Computed values

Formula & Symmetry & Theory & Heat of formation [eV/atom] & experimental value \\
\hline
magnesium tetraboride (MgB$_{4}$) & Pnma, #62 & PBE0 & -0.15 & formation enthalpy = -73.67 kJ/mol (calorimetry) \\
spinel ZnCr$_{2}$Se$_{4}$ & - & optB88-vdW & -0.61 & - \\
CsLu$_{7}$S$_{11}$ & Cmce, #64 & vdW-DF3-opt2 & -2.10 & - \\
lithium trihydrogen selenite (Li(H$_{2}$SeO$_{3}$)(HSeO$_{3}$)) & Pc, #7 & r²SCAN & -1.10 & formation enthalpy = -1371.7 kJ/mol (single crystal, 298.15 K, solution calorimetry) \\